DFT results

Task: estimate the DFT-PBEsol result for RuIr in P-6m2, No. 187 (+1% biaxial strain in the (10-10) plane, other dimensions held).
Answer: DOS within ~0.2 eV of E_F 0.903 states/eV per atom, Fermi-surface average of v_F 5.448 10⁵ m/s, strain energy 7.405 meV/atom and mean in-plane stress σ_∥ (positive = tensile) 8.520 GPa

Experimentally, GaP (F-43m) has a volume of 20.24 Å³/atom (diffraction).
Q: What does DFT-PBE give for zinc-blende GaP in F-43m?
A: The atomic volume is 20.9 Å3/atom.

Task: estimate the PET-OMat-S (machine-learned potential) result for VMo3N4 in P-3m1, No. 164.
Answer: G_H 213.8 GPa, Young's modulus E in the Hill approximation 532.6 GPa, elastic constant C11 588.2 GPa, elastic constant C12 212.6 GPa, elastic constant C13 202.7 GPa and elastic constant C33 743.2 GPa

In experiments on unstrained SiC (cubic, F-43m), the smallest direct gap is 6.0 eV (300 K).
Task: estimate the DFT (LDA) result for zincblende SiC (+0.5% biaxial strain in the (111) plane).
Answer: calculated lowest direct bandgap 4.489 eV

Q: What does HSE06@PBE give for MgGeSb2 in Pna21, No. 33?
A: The calculated band gap E_g is 0.90 eV.

Q: What does B3LYP give for In6SbAs5 in P3m1 (remark: doubtful: the run may have ended in a false, metastable or unconverged electronic or spin state)?
A: The calculated band gap E_g is 0.55 eV.

In the lab, MoSSe (P3m1) shows an optical gap of 1.68 eV (film, 1 layer, photoluminescence).
Task: estimate the DFT (LDA) result for MoSSe in Cm, No. 8.
Answer: calculated band gap E_g 0.61 eV

Q: What does DFT-r2SCAN give for BaSrHfTiO6 in Pmm2, No. 25?
A: The m_e* is 0.75 m₀.

Q: What does RPBE give for Be5Zr in P6/mmm, No. 191?
A: The formation energy is -0.24 eV per atom.

As measured, PdNiGe (P4/nmm) has a = 3.595, c = 6.272 Å (PbFCl type, X-ray diffraction) and a density of 9.74 g/cm³ (PbFCl type, X-ray density, X-ray diffraction).
Task: estimate the DFT-PBE result for PdNiGe in P4/nmm, No. 129.
Answer: a 3.642 angstrom, lattice constant c 6.294 angstrom, ρ_calc 9.459 g cm⁻³ and mean nearest-neighbour (NN) spacing 2.419 angstrom

Q: What does revTPSS give for H4CuO2Cl2 in C2/m, No. 12 (remark: not the ground state)?
A: The total magnetic moment per atom is 0.11 Bohr magnetons per atom.

Q: What does DFT-r2SCAN give for LiBiI4 in Imma, No. 74 (-0.5% biaxial strain in the (001) plane)?
A: The calculated band gap E_g is 2.06 eV.

Task: estimate the PW91 result for Sc2InGaO6 in R3, No. 146 (R3 order with 12% unlike pairs) (remark: doubtful: it includes the strain energy of another functional's geometry).
Answer: total energy with respect to the R3 configuration with 100% unlike-atom pairs -9.235 meV/atom

Task: estimate the WC result for Si3C in P3m1.
Answer: DOS within ~0.4 eV of E_F 0.188 states/eV per atom

In the lab, InGaP2 (alloy, F-43m) shows an electron mass of 0.092 m_e (film, optically detected cyclotron resonance).
Task: estimate the DFT-PBE result for InGaP2 in P3m1.
Answer: m_e* 0.07 m₀

Q: What does DFT-r2SCAN give for stannite-type Cu2FeGeSe4 (on the lattice of Cu2FeSnSe4)?
A: The largest atomic spin magnetic moment is 3.353 μB.

In the lab, VN (Fm-3m) at ambient pressure shows a volume of 8.79 Å³/atom (diffraction).
Q: What does DFT-PBE give for VN in P4/nmm, No. 129 (at 4 GPa)?
A: The atomic volume is 8.6 Å3/atom.

In the lab, NaBr (Fm-3m) shows a volume of 26.64 Å³/atom (diffraction).
Q: What does WC give for rocksalt NaBr?
A: The atomic volume is 26.4 Å3/atom.

Q: What does MACE-MPA-0 (machine-learned potential) give for Ga5AlP6 in Cm (+4.5% biaxial strain in the (001) plane)?
A: The strain energy is 35.49 meV/atom and the mean in-plane stress σ_∥ (positive = tensile) is 5.715 GPa.

Q: What does DFT-r2SCAN give for In3Te2S in I4/mmm, No. 139 (at 3 GPa)?
A: The a is 4.235 angstrom, the lattice constant c is 17.67 angstrom, the ρ_calc is 6.621 g cm⁻³, the mean nearest-neighbour (NN) spacing is 2.832 angstrom, the shortest Te nearest-neighbour distance is 2.975 angstrom and the longest Te bond length in the first coordination shell is 3.169 angstrom.

Q: What does revPBE give for Ni2AuAg in P2/m, No. 10?
A: The atomic volume is 15.0 Å3/atom.

When ScHO2 (orthorhombic) is measured, the formation enthalpy is -1093.3 kJ/mol (298 K).
Task: estimate the DFT (LDA) result for ScHO2 in P21/m, No. 11 (remark: doubtful: it includes the strain energy of another functional's geometry).
Answer: formation energy -2.93 eV per atom

Q: What does MACE-MPA-0 (machine-learned potential) give for LiMgH2 in P4/mmm, No. 123?
A: The bulk modulus K is 33 GPa.

Task: estimate the DFT-PBEsol result for Ta2TiC2Si in I4mm, No. 107 (remark: doubtful).
Answer: intraband plasma frequency ω_p (E ∥ c) 0.807 eV and (ρλ)_c 268.4 10⁻¹⁶ Ω m²

In the lab, unstrained ScAlO3 (Pnma) shows a volume of 9.30 Å³/atom (diffraction).
Q: What does PET-OMAD-S (machine-learned potential) give for ScAlO3 in C2/m, No. 12 (-0.75% biaxial strain in the (001) plane)?
A: The atomic volume is 10.2 Å3/atom.

Measurements on NaI (Fm-3m) find a volume of 33.90 Å³/atom (diffraction).
Q: What does MACE-MPA-0 (machine-learned potential) give for B1 NaI?
A: The atomic volume is 34.9 Å3/atom.

When BiI (C2/m) is measured, the electron mass is 0.15 m_e (2.6e+18 carriers per cm³, in the basal plane, Shubnikov-de Haas cyclotron mass).
Q: What does r²SCAN+D3(BJ) give for beta-BiI in C2/m (+1% uniaxial strain along [100])?
A: The m_e* is 0.21 m₀.

Q: What does DFT-PBE give for PbSrZr2O6 in Amm2 (on the lattice of BaSrZr2O6)?
A: The mean nearest-neighbour (NN) spacing is 2.148 angstrom and the ⟨d_NN⟩ (Pb site, 12-fold coordination) is 3.019 angstrom.

Experimentally, CaO (Fm-3m) at ambient pressure has a volume of 13.92 Å³/atom (300 K, diffraction).
Task: estimate the PBE+D3 result for rock-salt CaO in Fm-3m (at 9 GPa) (remark: doubtful).
Answer: atomic volume 12.9 Å3/atom

Q: What does DFT-PBE give for Ni2Ge in Pnma (-1% biaxial strain in the (100) plane)?
A: The longest Ge bond length in the first coordination shell is 2.887 angstrom and the strain along the (100) plane normal is 1.502 %.

Q: What does DFT-PBEsol give for Na3TaS4 in I-43m, No. 217?
A: The calculated lowest direct bandgap is 2.130 eV.

Q: What does DFT-r2SCAN give for Zn2SSe in P-4m2, No. 115?
A: The lowest zone-center optical phonon frequency (negative if imaginary) is 81.68 cm⁻¹ and the average high-frequency dielectric constant is 5.907.